Computed values

At the r2SCAN meta-GGA level, D022 niobium trialuminide shows an average DOS within approximately ±0.2 eV of the Fermi level of 0.115 states/eV per atom. According to DFT (PBEsol), Nb in Im-3m has an average DOS within approximately ±0.2 eV of the Fermi level of 1.495 states/eV per atom, a Fermi-surface average of vF of 5.695 10⁵ m/s, a direction-averaged ωp of 9.383 eV and a ρ0λ averaged over transport directions of 3.853 10⁻¹⁶ Ω m². Measurements on it find a plasma energy of 7.91 eV (from infrared Drude fit, optical) and a product of resistivity and mean free path of 3.72 10⁻¹⁶ Ω m² (the material constant of Mayadas et al.). According to DFT-LDA, VZrSi2 in P4/mmm has an average DOS within approximately ±0.2 eV of the Fermi level of 0.743 states/eV per atom and a Fermi-surface average of vF of 2.941 10⁵ m/s. According to DFT (PBEsol), Cu2LiP2 in I4/mmm has an average DOS within approximately ±0.2 eV of the Fermi level of 0.189 states/eV per atom, a direction-averaged ωp of 4.870 eV, an in-plane Drude plasma frequency of 4.806 eV, an intraband plasma frequency ωp (E ∥ c) of 4.995 eV, a ρ0λ averaged over transport directions of 17.05 10⁻¹⁶ Ω m² and an ab-plane ρ × λ of 17.45 10⁻¹⁶ Ω m². At the DFT (PBE) level, Ru2YSi2 in I4/mmm (on the lattice of LaRu2Si2) shows an average DOS within approximately ±0.2 eV of the Fermi level of 0.524 states/eV per atom. According to DFT (PBE), CrB-type niobium monoboride in Cmcm has an average DOS within approximately ±0.2 eV of the Fermi level of 0.243 states/eV per atom and a Fermi-surface average of vF of 5.619 10⁵ m/s. According to DFT (PBEsol), TiS2 (titanium disulphide) in I41/amd (remark: doubtful) has an average DOS within approximately ±0.2 eV of the Fermi level of 0.255 states/eV per atom. At the r2SCAN meta-GGA level, NbAl in I41/amd shows an average DOS within approximately ±0.2 eV of the Fermi level of 0.503 states/eV per atom and a Fermi-surface average of vF of 4.782 10⁵ m/s.